DFT results

* BiCaO<sub>3</sub> [#146]: GGA-PBEsol mean electronic relative permittivity 5.331, long-wavelength refractive index (mean over directions) 2.309, birefringence (extraordinary less ordinary index) -0.018
* Zn<sub>3</sub>CaGe [#107]: GGA-PBEsol (remark: without LO-TO splitting) highest zone-center phonon 237 cm-1
* Mg2Ni3As [R-3m]: mBEEF density of states within about 0.2 eV of the Fermi level 0.504 states/eV per atom
* beryllium monoxide (BeO) [#223], under 15 GPa pressure: GGA-PBEsol (remark: without LO-TO splitting) highest zone-center phonon 1117 cm-1 [lab value: BeO (bromellite, P63mc) at ambient pressure: highest zone-centre phonon = 1097 cm⁻¹ (Raman)]
* tellurium(VI) oxide (TeO<sub>3</sub>) [#182]: WC calculated band gap 0.3 eV [lab value: TeO3 (VF3-type rhombohedral (phase I, beta-TeO3), R-3c): band gap = 3.25 eV (powder)]
* CuCd2GaSe4 [I-4], -3.6% biaxial strain in the (110) plane: GGA-PBEsol (remark: without LO-TO splitting) highest zone-center phonon 253 cm-1
* ZrWSi<sub>2</sub> [#11]: GGA-PBEsol volume 16 Å³/atom
* VTa<sub>5</sub>N<sub>6</sub> [#174]: PBEsol+DMFT calculated band gap 0.0 eV
* Pt2AuZn3 [P4/mmm]: MACE-MPA-0 (machine-learned potential) formation energy -0.4 eV/atom
* InZn<sub>2</sub>SrSi [#107]: PET-OMat-S (machine-learned potential) shear modulus (Hill average) 30.77 GPa, Young's modulus (Hill average) 76.61 GPa, elastic constant C11 88.99 GPa, elastic constant C12 22.20 GPa, elastic constant C13 34.64 GPa, elastic constant C33 90.54 GPa
* Sr6ZrO8 [Fm-3m]: CAM-B3LYP calculated band gap 8.4 eV
* HgCd<sub>2</sub>MgO<sub>4</sub> [#65]: HSE volume 12 Å³/atom
* MgPd2Cu [Fm-3m]: MACE-MPA-0 (machine-learned potential) longitudinal speed of sound in a polycrystal 4.358 km/s, transverse speed of sound in a polycrystal 2.000 km/s, elastic Debye temperature 273.7 K
* Hf<sub>2</sub>GeS<sub>4</sub>Se<sub>2</sub> [#8]: r2SCAN+rVV10 volume 23 Å³/atom
* NaLi2Se2S7 [Imm2]: PBEsol+D3(BJ) density of states within about 0.4 eV of the Fermi level 0.203 states/eV per atom
* Sc3HgGa2 [P4/mmm]: PET-OMAD-S (machine-learned potential) elastic constant C44 65.09 GPa, Poisson's ratio (Hill average) 0.320, longitudinal speed of sound in a polycrystal 4.253 km/s, transverse speed of sound in a polycrystal 2.186 km/s, elastic Debye temperature 273.0 K
* Au<sub>4</sub>MnHf [#12], sheared by +1.5% between the [010] and [100] axes: GGA-PBEsol (remark: without LO-TO splitting) highest zone-center phonon 192 cm-1
* dilithium oxide (Li<sub>2</sub>O) [#225]: MN15-L calculated band gap 5.3 eV [lab value: band gap = 8.0 eV (single crystal)]
* SnGe<sub>3</sub>O<sub>6</sub> [#146], under 1.5 GPa pressure: HSE06+BSE binding energy of the lowest direct exciton 0.462 eV, energy of the lowest bright exciton 3.785 eV, refractive index at 589 nm with excitons 2.309
* Al<sub>2</sub>Pt<sub>4</sub>TiY [#187]: HSE (remark: doubtful: it includes the strain energy of another functional's geometry) formation energy -1.2 eV/atom
* Ni<sub>2</sub>GeSb [#187]: BLYP mean Fermi velocity 5.295 10⁵ m/s
* Al<sub>4</sub>NbZr [#191]: vdW-DF-cx volume 17 Å³/atom
* CoRh<sub>4</sub> [#12]: PBEsol+SOC calculated band gap 0.0 eV
* SrVNiAs2 [I-4m2]: GGA-PBEsol elastic constant C13 55.22 GPa, elastic constant C33 83.95 GPa, elastic constant C44 31.96 GPa, largest spin moment on one atom 1.040 μB, Poisson's ratio (Hill average) 0.296, longitudinal speed of sound in a polycrystal 4.456 km/s